First-principles data

| compound | space group | system | theory | remark | result | lab value |
|---|---|---|---|---|---|---|
| Fe5Si | P-3m1 | - | r2SCAN+rVV10 | - | rigidity modulus 54 GPa; Young's modulus E 146 GPa | - |
| RhRe2 | Cmcm | - | r2SCAN+rVV10 | - | atomic volume 14.2 Å3/atom | - |
| Ag3Pd4 | R-3m | - | DFT-r2SCAN | - | atomic volume 15.8 Å3/atom | - |
| RuGa2 | Fm-3m | - | r2SCAN+rVV10 | - | net spin moment 0.00 μB per atom | - |
| 1T-platinum disulfide | - | - | rev-vdW-DF2 | - | atomic volume 18.2 Å3/atom | volume 18.26 Å³/atom (diffraction) |
| MgSc3C | Pm-3m | - | DFT (LDA) | - | crystal density 3.08 g/cm3; E_hull (compound itself excluded from the hull) -14 meV per atom; Fermi-level density of states 1.54 per eV per atom | - |
| Cu3Tm2CsSe5 | Cmcm | - | r2SCAN+rVV10 | 4f levels left out | calculated energy gap 1.47 eV | - |
| L12 Cu3Pd | Pm-3m | - | DFT-r2SCAN | - | net spin moment 0.00 μB per atom | - |
| (201) Ta3O8 surface | Pmma | - | DFT-r2SCAN | - | work function 7.38 eV | - |
| BeLa2BaO5 | P2_1/c | - | DFT-r2SCAN | - | crystal density 6.60 g/cm3; E_hull (compound itself excluded from the hull) -43 meV per atom; cohesive energy (E_coh) 6.48 eV atom⁻¹ | - |
| AgCu7 | Fm-3m | boron in an interstitial position | DFT-r2SCAN | - | relaxation volume of one B interstitial 9.4 Å3; difference in total cell magnetic moment (with minus without one interstitial B atom) 0.00 μB | - |
| wurtz-stannite CdCu2SiSe4 | - | - | HSE06 with spin-orbit coupling where it matters, at 300 K | - | HSE06 hole DOS mass 0.74 mₑ | - |
| La2CaTe4 | I-42d | - | DFT-r2SCAN | - | atomic volume 32.6 Å3/atom | - |
| GaLi4F7 | F-43m | - | G₀W₀@r2SCAN, before the exciton | - | one-shot GW bandgap before subtracting the exciton binding energy 11.84 eV | - |
| (221) TiCs2S3 surface | Cmcm | - | r2SCAN+rVV10 | - | γ_surf 0.35 J/m2 | - |
| Zn2AgBO4 | I-42m | - | evGW0 from r2SCAN | - | smallest direct gap from eigenvalue self-consistent GW0 3.80 eV | - |
| ZnCo4Ti3 | R-3m | - | DFT-r2SCAN | - | maximum local magnetic moment 1.16 μB; magnetization 0.23 T; magnitude of the spin polarization at the Fermi level 96 %; energy gain of the FM state over the most stable alternative spin configuration 18 meV per magnetic atom | - |
| hexagonal Bi2Ge2Te5 | P-3m1 | - | r2SCAN+D4 | - | atomic volume 31.3 Å3/atom | - |
| (101) CoGdSi surface | Pnma | - | DFT-r2SCAN | - | γ_surf 1.11 J/m2 | - |
| Ga3O3N | R-3m | - | DFT-r2SCAN | - | net spin moment 0.00 μB per atom | - |
| Fe6Ge2B | P-62m | - | DFT-r2SCAN | - | rigidity modulus 86 GPa; Young's modulus E 222 GPa | - |
| Mo3N2 | R-3m | (01-12) surface | r2SCAN+rVV10 | - | work function 4.43 eV | - |
| Al10Ge2O19 | Cmc21 | - | the study of doping limits (r2SCAN, against HSE06's band edges) | - | p-type doping limit above the VBM 2.15 eV | - |
| Nb2CuSi2 | P4/mbm | - | DFT-r2SCAN | - | crystal density 6.89 g/cm3; E_hull (compound itself excluded from the hull) 176 meV per atom; cohesive energy (E_coh) 5.62 eV atom⁻¹; Fermi-level density of states 0.73 per eV per atom | - |